Within DFT (r2SCAN), IrAsTe (Pca21) is found to have a volume of 19.9 Å³ per atom.
A (010) slab of Sn2SrTe3 (Immm) (9.6 Å thin film) was studied in DFT-LDA (remark: doubtful: it includes the strain energy of another functional's geometry), where its surface energy σ equals 0.39 J/m².
The (100) surface of BaSrMgAs2 (Cmc21) (9.0 Å film) was studied in hybrid DFT (HSE06), where its VBM depth below vacuum equals 3.73 eV.
Within SCAN, orthorhombic lanthanum indium oxide (Pnma) (remark: doubtful: it includes the strain energy of another functional's geometry) is found to have a heat of formation of -2.87 eV/atom.
Within DFT-LDA, Ni4Al (Imma) (remark: doubtful: it includes the strain energy of another functional's geometry) is found to have a heat of formation of -0.31 eV/atom.
Bi2MnMgS4Br2 (C2/m) was studied in hybrid DFT (HSE06) (remark: not the ground state), where its magnetic moment equals 0.50 μB/atom.
Palladium replacing nickel (Pd_Ni) (3-fold site) in Ni3NbTi4Ge4 (Pm) (1 of 6 replaced) was studied in r2SCAN+rVV10, where its substitution energy E_sub equals -0.24 eV.
The (001) surface of BaPdZn2 (Cmcm) (3.8 Å film) was studied in DFT (r2SCAN), where its density of states within about 0.2 eV of the Fermi energy equals 0.208 states/eV per atom.
Within r2SCAN+SOC, lead replacing silver (Pb_Ag) (next to 1 Ag, 1 In and 7 La) in InAg3La3 (P-1) (1 of 12 replaced) (remark: doubtful: it includes the strain energy of another functional's geometry) is found to have a substitution energy E_sub of -1.09 eV.
Within HSEsol, a (010) slab of Sn2InAg3 (Cmcm) (12.8 Å thin film) (remark: doubtful: it includes the strain energy of another functional's geometry) is found to have a surface energy σ of 0.87 J/m².
Within DD-RSH-CAM, ZnBeTeS (Cm) is found to have a calculated band gap E_g of 2.63 eV.
Zr4IrRhCo2 (Amm2) was studied in DFT (PBEsol), where its density of states within about 0.4 eV of the Fermi energy equals 0.642 states/eV per atom, its polycrystalline shear modulus in the Voigt-Reuss-Hill approximation equals 54.10 GPa, its Young's modulus (Voigt–Reuss–Hill average) equals 147.0 GPa, its maximum zone-centre vibrational frequency of the computational cell equals 237.4 1/cm, its ΔE_mix vs. Cmcm Zr2IrCo and Cmcm Zr2RhCo equals -0.315 meV per atom and its Poisson's ratio (Voigt–Reuss–Hill average) equals 0.359.
Within DFT (r2SCAN), PbSnFeLiO6 (R3) (remark: doubtful: the run may have ended in a false, metastable or unconverged electronic or spin state) is found to have a volume of 11.5 Å³ per atom.
Within DFT (PBEsol), gallium replacing tin (Ga_Sn) in SnPd6Te2 (Cm) (1 of 4 replaced) is found to have a substitution energy E_sub of 0.08 eV.
A neutral aluminum vacancy defect (Vac_Al) in AlSc2YN4 (R-3m) (simulation box of 32 atoms) was studied in DFT (PBEsol) (remark: doubtful: the moment doesn't fit the electron count, so bands are partly filled on this k-mesh), where its total spin magnetic moment of the cell equals 1.101 Bohr magnetons and its maximum atom-resolved spin moment equals 0.154 Bohr magnetons.
Measurements on TmVO4 (I41/amd) find a band gap of 3.7 eV (optical measurement). Within HISS, TmVO4 (thulium orthovanadate) (I4_1/amd) is found to have a calculated band gap E_g of 5.19 eV.
Bismuth replacing selenium (Bi_Se) (next to 6 Pb) in Pb2MgSe3 (P-3m1) (1 of 12 replaced) was studied in DFT (r2SCAN), where its cell length a equals 4.201 Å, its length of lattice vector c equals 10.52 Å, its mean distance between the dopant and its 6 nearest neighbours equals 3.111 Å and its relative variation of the volume per atom equals 1.265 %.
Within N12-SX, a (010) slab of Hg2CdS2Se (Cmc2_1) (10.9 Å thin film) is found to have a calculated minimum direct band gap of 1.515 eV.
A (10-10) slab of ordered Sn0.5Ge0.5 (P6_3mc) (15.0-Å-thick slab passivated with hydrogen) was studied in DFT (PBEsol), where its calculated minimum direct band gap equals 0.152 eV.
Within DFT (r2SCAN), a neutral Ru vacancy (next to 4 Hf and 4 Sc) in Sc2HfRu3 (P-3m1) (36-atom cell, from the pure elements) is found to have an E_f of 2.22 eV.
Gallium replacing zinc (Ga_Zn) in CsCl-type ZnZr (1 of 16 replaced) was studied in SG4, where its calculated HOMO-LUMO gap equals 0.000 eV.
A slab model of the (010) surface of CoFeSi (thickness of about 7 Å, with substitution of the outermost Co by Hf) was studied in BEEF-vdW, where its density of states within about 0.2 eV of the Fermi energy equals 0.815 states/eV per atom, its spin polarisation near the Fermi level equals -28.65 % and its maximum atom-resolved spin moment equals 1.960 Bohr magnetons.
Within r2SCAN+rVV10, a (010) slab of MoCrAs2 (Pmc2_1) (12.5 Å thin film) is found to have a work function φ of 3.44 eV.
Within hybrid DFT (HSE06), CsHgInCl6 (P312) is found to have a conduction-band effective mass of 0.66 m₀.
Gallium replacing aluminum (Ga_Al) (next to 6 Al, 1 Pt and 7 Rh) in Al6PtRh5 (C2/m) (1 of 18 replaced) was studied in hybrid DFT (HSE06), where its density of states within about 0.4 eV of the Fermi energy equals 0.234 states/eV per atom.
Within DFT (PBEsol), Sr substituting for Ba in BaCu (R-3m) (1 in 14) is found to have a substitution energy E_sub of -0.05 eV.
Within HSE06+D3, a free-standing 2D crystal of ZrHf2S3Se3 (P31m) (N = 2 layers) is found to have a conduction-band effective mass of 0.41 m₀.
Within DFT (r2SCAN), tantalum replacing hafnium (Ta_Hf) (6-fold site) in SnVHf10Sb4 (C2) (1 of 20 replaced) is found to have a cell length a of 12.31 Å, a lattice parameter b of 10.99 Å, a length of lattice vector c of 5.585 Å, a mean distance between the dopant and its 6 nearest neighbours of 2.830 Å and a relative variation of the volume per atom of -0.742 %.
As measured, undoped GaTaO4 (P2/c) has a band gap of 4.61 eV (powder, diffuse reflectance). Calcium replacing gallium (Ca_Ga) in wolframite-type gallium orthotantalate (1 of 4 replaced) was studied in DFT (r2SCAN), where its calculated largest gap near E_F equals 3.972 eV and its calculated HOMO-LUMO gap equals 0.016 eV.
Within PET-OMat-S (machine-learned potential), Au substituting for Rh in V6RhGa (Pm-3) (1 in 4) is found to have a substitution energy E_sub of 0.97 eV.
Lanthanum replacing barium (La_Ba) in AuScBaSe3 (Cmcm) (1 of 6 replaced) was studied in DFT (r2SCAN), where its cell length a equals 4.156 Å, its lattice parameter b equals 13.92 Å, its length of lattice vector c equals 10.44 Å, its mean distance between the dopant and its 10 nearest neighbours equals 3.345 Å and its relative variation of the volume per atom equals -1.184 %.
Within DFT (r2SCAN), cadmium replacing palladium (Cd_Pd) in CuPd2Sc (P4/mmm) (1 of 16 replaced) is found to have a substitution energy E_sub of 2.35 eV.